{"compound": "Sc2B3C", "space_group": "#69", "system": "(001) surface", "method": "r²SCAN", "surface energy per unit area [J/m²]": 3.16}
{"compound": "Ti2V2SnC3", "space_group": "#194", "method": "r²SCAN", "remark": "the magnetic order is undecided", "largest atom-resolved magnetic moment [μ_B]": 0.61, "saturation magnetization [T]": 0.18, "absolute DOS spin polarization at EF [%]": 48, "lowest energy among non-FM spin configurations, referenced to FM [meV per magnetic atom]": -0.3}
{"compound": "ThGeTe", "space_group": "#139", "system": "(001) surface", "method": "r²SCAN", "E_vac − EF [eV]": 4.92}
{"compound": "LiCu3", "space_group": "#194", "system": "(20-21) surface", "method": "r²SCAN", "E_vac − EF [eV]": 3.80}
{"compound": "In5As3P2", "space_group": "#44", "method": "the study of doping limits (r²SCAN, against HSE06's band edges)", "n-type doping limit below the CBM [eV]": -1.16, "p-type pinning level E_pin − E_VBM [eV]": -0.51}
{"compound": "B1 magnesium selenide", "method": "r²SCAN+rVV10", "calculated Eg (direct) [eV]": 3.47, "observed": "MgSe (zinc blende, F-43m): band gap = 4.05 eV (300 K)"}
{"compound": "NaNiGa2Ge", "space_group": "#107", "method": "r²SCAN", "formation energy from the elements [eV atom⁻¹]": -0.17}
{"compound": "Ce6UO12", "space_group": "#148", "method": "r²SCAN", "formation energy from the elements [eV atom⁻¹]": -3.77}
{"compound": "La7Cu8RhO16", "space_group": "#2", "method": "r²SCANh", "calculated Eg (direct) [eV]": 1.97, "ρ_calc [g/cm3]": 5.59, "E_hull (compound itself excluded from the hull) [meV per atom]": 48}
{"compound": "Si2C2H", "space_group": "#156", "method": "HSE", "calculated band-gap energy [eV]": 2.66}
{"compound": "Zr2GaN", "space_group": "#194", "method": "r²SCAN", "elastic shear modulus [GPa]": 99, "Young's modulus of elasticity [GPa]": 244}
{"compound": "Ni3ZnB2", "space_group": "#12", "method": "r²SCAN", "elastic shear modulus [GPa]": 94, "Young's modulus of elasticity [GPa]": 247}
{"compound": "CsK2", "space_group": "Fd-3m", "system": "dilute Cu solute", "method": "r²SCAN", "copper heat of solution [eV]": 1.36, "enthalpy of dissolution per Cu atom at saturation [eV]": 1.36, "Cu impurity relaxation volume Ω_rel [Å^3]": -101.6, "excess of the dissolution enthalpy at saturation over its element-referenced value [eV]": 0.00}
{"compound": "MgSc5Nb6O24", "space_group": "#2", "method": "r²SCAN", "remark": "the magnetic order is undecided", "net spin moment [Bohr magnetons per atom]": 0.03}
{"compound": "LaPd5Sb", "space_group": "#148", "method": "r²SCAN", "K0 [GPa]": 132}
{"compound": "Mo3N2", "space_group": "#166", "system": "(01-12) surface", "method": "r²SCAN", "surface energy per unit area [J/m²]": 2.78}
{"compound": "Ga4TeSe3", "space_group": "#156", "method": "vdW-DF-cx", "calculated band-gap energy [eV]": 0.52}
{"compound": "RbCuAu4", "space_group": "#187", "system": "(21-30) surface", "method": "r²SCAN", "surface energy per unit area [J/m²]": 0.74}
{"compound": "Sr2MgTeO6", "space_group": "I4/m", "system": "ion: Mn2+", "method": "a hybrid's calculation of manganese's light (HSE06 ΔSCF on r²SCAN+U's structure, scaled to measurement)", "photon energy of Mn(II) emission [eV]": 1.97}
{"compound": "Mn23B6", "space_group": "Fm-3m", "method": "r²SCAN", "volume per atom [Å^3/atom]": 11.2}
{"compound": "NaIrTl2H6", "space_group": "Fm-3m", "method": "r²SCAN", "volume per atom [Å^3/atom]": 13.3}
{"compound": "tribarium tungstate", "space_group": "#14", "method": "r²SCANh", "calculated band-gap energy [eV]": 4.10}
{"compound": "CsSn2Br5", "space_group": "#140", "system": "hydrogen interstitial defect", "method": "the study of a defect (r²SCAN+rVV10, against HSE06's band edges)", "defect formation energy at mid-gap under the most favorable growth conditions [eV]": 1.49, "H⁺ interstitial formation energy at the valence band edge [eV]": -0.06}
{"compound": "ZrTiC", "space_group": "#216", "system": "(311) surface", "method": "r²SCAN", "surface energy per unit area [J/m²]": 2.28}